Simulation summary

* 2H delafossite copper gallium oxide: B3LYP+D4 calculated smallest direct gap 4.228 eV [experiment: CuGaO2 (Pna21): band gap 1.47 eV (powder, diffuse reflectance absorption edge)]
* Ge₂SSe (Pmc2₁), two-dimensional structure, 2 layers: HSE06@PBE calculated smallest direct gap 1.844 eV [experiment: bulk Ge2SSe (alloy, Pnma): smallest direct gap 1.38 eV (polarised absorption and photoreflectance)]